## NbV2O6 (Pca21, orthorhombic)
r2SCAN+U results
remark: the magnetic order is undecided
maximum on-site magnetic moment: 1.50 μB
ferromagnetic stabilization energy relative to the lowest competing magnetic order: 0.0 meV per magnetic atom

## V4PtGa3 (P-4m2, tetragonal)
r2SCAN results
ΔH_f: -0.39 eV atom⁻¹

## PtSi2O6 (P-1, triclinic)
r2SCAN+rVV10 results
ΔH_f: -2.15 eV atom⁻¹

## NaSbO3 (I41, tetragonal), (1 0 1) face
r2SCAN results
surface formation energy: 0.48 J/m^2

## LuRu2Si2 (I4/mmm, tetragonal), (0 0 1) face
r2SCAN results
workfunction: 2.69 eV

## ScAl4Bi4 (P21/m, monoclinic)
r2SCAN+rVV10 results
ΔH_f: -0.17 eV atom⁻¹

## GdCuZn2Cr8S16 (R3m, rhombohedral)
r2SCAN results
total magnetic moment per atom: 0.00 μB/atom

## Ti3MoN5 (P2/m, monoclinic)
r2SCAN results
mass density: 5.78 g cm⁻³
cohesive energy: 6.29 eV atom⁻¹
DOS(E_F): 0.23 per eV per atom

## 1T-GeS2, non-spin-polarized
r2SCAN+rVV10 results
mass density: 3.82 g cm⁻³
cohesive energy: 3.69 eV atom⁻¹
expt.: GeS2 (orthorhombic, Fdd2): density 2.942 g/cm³ (287 K); GeS2 (phase not stated): cohesive energy 3.63 eV per atom (heats of formation)

## CsCl-type SrTe (Pm-3m)
r2SCAN+rVV10 results
bulk modulus B_0: 40 GPa
expt.: SrTe (Fm-3m): bulk modulus 40 GPa (powder, high-pressure X-ray diffraction)

## BaNi2HfO6 (Cm, monoclinic)
r2SCAN+U results
total magnetic moment per atom: 0.03 μB/atom

## Y4B3 (P-3m1, trigonal)
r2SCAN results
remark: the magnetic order is undecided
maximum on-site magnetic moment: 0.19 μB
magnetization: 0.00 T
abs(P(E_F)): 0.00 %
ferromagnetic stabilization energy relative to the lowest competing magnetic order: -1 meV per magnetic atom

## CoNiIr3In2 (Pm, monoclinic)
r2SCAN results
ΔH_f: -0.08 eV atom⁻¹

## CuNi3O4 (C2/m, monoclinic)
r2SCAN+U results
maximum on-site magnetic moment: 1.66 μB
magnetization: 0.00 T
ferromagnetic stabilization energy relative to the lowest competing magnetic order: -52 meV per magnetic atom

## Ti3Te2 (I4/mmm, tetragonal)
r2SCAN results
mass density: 5.79 g cm⁻³
cohesive energy: 4.35 eV atom⁻¹
DOS(E_F): 0.639 per eV per atom

## GaSn2O3(BO3) (Pc, monoclinic)
r2SCAN+rVV10 results
mass density: 5.97 g cm⁻³
cohesive energy: 5.35 eV atom⁻¹

## Fe2GaVO6 (Pna21, orthorhombic)
r2SCAN+U results
ΔH_f: -2.02 eV atom⁻¹

## MnBe4Al (P63mc, hexagonal)
r2SCAN results
total magnetic moment per atom: 0.00 μB/atom

## Ni13Pt2 (P-1, triclinic), (2 -1 0) face
r2SCAN results
workfunction: 4.82 eV

## Mo3Mn (P4/mmm, tetragonal), (0 0 1) face
r2SCAN results
surface formation energy: 2.27 J/m^2

## L12 TiCo3
r2SCAN results
volume per atom: 11.5 Å3/atom
expt.: volume 11.38 Å³/atom (diffraction)

## ZnGa2SiS6 (Fdd2, orthorhombic)
r2SCAN+rVV10 results
calculated E_g^dir: 3.25 eV

## Sc6Si (Pbcm, orthorhombic)
r2SCAN results
remark: the magnetic order is undecided
maximum on-site magnetic moment: 0.44 μB
magnetization: 0.22 T
abs(P(E_F)): 10 %
ferromagnetic stabilization energy relative to the lowest competing magnetic order: -1 meV per magnetic atom

## MgTiNb2 (Fm-3m, cubic)
r2SCAN results
volume per atom: 18.3 Å3/atom

## LaSn3Si3 (P-1, triclinic)
r2SCAN results
total magnetic moment per atom: 0.00 μB/atom

## YGaTeO6 (Pc, monoclinic)
r2SCAN results
mass density: 5.90 g cm⁻³
cohesive energy: 4.99 eV atom⁻¹

## Lu4TiN5 (I4/m), double counting: following, bands: pbesol, kelvin: 600
PBEsol+DMFT at 600 K results
relative DMFT spectral weight of the magnetic ions at the poorer gap edge (taken as 0 for no gap or a gap set by a wide band): 0.00 %

## Ti2Nb3C (C2)
r2SCAN results
mass density: 6.88 g cm⁻³
decomposition energy (negative if stable): 33 meV/atom
cohesive energy: 6.39 eV atom⁻¹
DOS(E_F): 0.93 per eV per atom

## Ba2WS5 (I4/mcm, tetragonal)
r2SCAN results
ΔH_f: -1.32 eV atom⁻¹

## lautite (CuAsS)
r2SCAN results
volume per atom: 19.3 Å3/atom
expt.: volume 19.37 Å³/atom (diffraction)

## SrRu2O6 (P-31m, trigonal)
r2SCAN results
maximum on-site magnetic moment: 1.41 μB
magnetization: 0.00 T
ferromagnetic stabilization energy relative to the lowest competing magnetic order: -207 meV per magnetic atom
expt.: ordered moment 1.471 μB (for Ru, 20 K, neutron powder diffraction)

## Sc2Si (P4/nmm, tetragonal)
r2SCAN results
mass density: 3.22 g cm⁻³
cohesive energy: 4.89 eV atom⁻¹
DOS(E_F): 0.654 per eV per atom